Computed values

[DFT-LDA] InGa2AlP4 (Cm): formation energy = -0.4 eV/atom
[r2SCAN meta-GGA] iron cobalt boride (Fe3CoB4) (Pm) (remark: doubtful: it includes the strain energy of another functional's geometry): formation energy = -0.2 eV/atom
[DFT (PBE)] lanthanum lead tantalum oxide (LaPb2TaO6) (C2/m) (remark: doubtful: it includes the strain energy of another functional's geometry): formation energy = -2.3 eV/atom
[SevenNet-0 (machine-learned potential)] rubidium potassium gold oxide (Rb3K3Au2O2) (P-4m2): formation energy = -0.7 eV/atom
[PBE+U] EuRu2C2 (Fddd): formation energy = 0.0 eV/atom
[AM05] CuIn2 (Fm-3m): formation energy = 0.0 eV/atom
[DFT (PBEsol)] strontium hafnium ruthenium oxide (Sr2HfRuO6) (I4/m): formation energy = -2.7 eV/atom
[WC] titanium nickel silicide (TiNiSi2) (P4/mmm) (remark: doubtful: it includes the strain energy of another functional's geometry): formation energy = -0.6 eV/atom
[DFT (PBE)] Pt-Fe compound PtFe2 (C2/m): formation energy = -0.1 eV/atom
[r²SCAN+rVV10] In6P5As (P3m1) (remark: doubtful: it includes the strain energy of another functional's geometry): formation energy = -0.3 eV/atom
[r2SCAN meta-GGA] Zr2CN (C2/m): formation energy = -1.6 eV/atom
[SevenNet-l3i5 (machine-learned potential)] AgCdO2 (R-3m): formation energy = -0.4 eV/atom
[PBE+U] mercury vanadium fluoride (HgVF4) (I4_1md): formation energy = -2.4 eV/atom
[RPBE] AgP2TaSe6 (C2) (remark: doubtful: it includes the strain energy of another functional's geometry): formation energy = -0.1 eV/atom
[DFT (PBE)] In2BAsSb2 (P3m1): formation energy = 0.2 eV/atom
[DFT (PBEsol)] Pd4Ni3 (R-3m), spins ferromagnetic: formation energy = 0.1 eV/atom
[DFT-LDA] scandium bismuth oxide (ScBiO3) (Cc) (remark: doubtful: it includes the strain energy of another functional's geometry): formation energy = -2.6 eV/atom
[MACE-MPA-0 (machine-learned potential)] Au-Pd-Sn compound AuPd3Sn4 (C2/m): formation energy = -0.4 eV/atom
[DFT-LDA] HfTa2NbC4 (Pmm2) (remark: doubtful: it includes the strain energy of another functional's geometry): formation energy = -0.8 eV/atom
[DFT-LDA] BIn2N3 (P3m1): formation energy = -0.1 eV/atom
[DFT (PBE)] WCr3O8 (Pm): formation energy = -1.9 eV/atom
[DFT (PBEsol)] lanthanum yttrium lutetium oxide (La2YLuO6) (Pm): formation energy = -3.6 eV/atom
[DFT (PBE)] lanthanum iron silicide (LaFe3Si2) (P6/mmm) (remark: not the ground state): formation energy = -0.4 eV/atom
[DFT (PBE)] Al2AsSb (P-4m2): formation energy = -0.3 eV/atom
[DFT (PBEsol)] Mn-Fe-Co compound MnFeCo6 (P4/mmm) (remark: doubtful): formation energy = 0.0 eV/atom
[DFT (PBEsol)] lanthanum manganese cobalt silicide (La4Mn3CoSi4) (Pmm2): formation energy = -0.6 eV/atom
[r2SCAN meta-GGA] anatase TiO2 (I4_1/amd) (remark: doubtful: it includes the strain energy of another functional's geometry): formation energy = -3.4 eV/atom; vs experimental value: formation enthalpy = -938.7 kJ/mol, or -3.243 eV/atom (298 K, NIST-JANAF thermochemical tables)
[DFT (PBE)] In3AsSb2 (Cm), P1 order with 50% unlike pairs: formation energy = -0.1 eV/atom
[PBE+D3] Cd3Hg3S5Se (P3m1) (remark: doubtful: it includes the strain energy of another functional's geometry): formation energy = -0.4 eV/atom
[LAK] Pb4SnS3Se2 (I4mm) (remark: doubtful: it includes the strain energy of another functional's geometry): formation energy = -0.6 eV/atom
[DFT (PBEsol)] Zr4Si3Ge (P2/m): formation energy = -0.7 eV/atom
[r2SCAN meta-GGA] Sr2SO5 (C2/m): formation energy = -2.5 eV/atom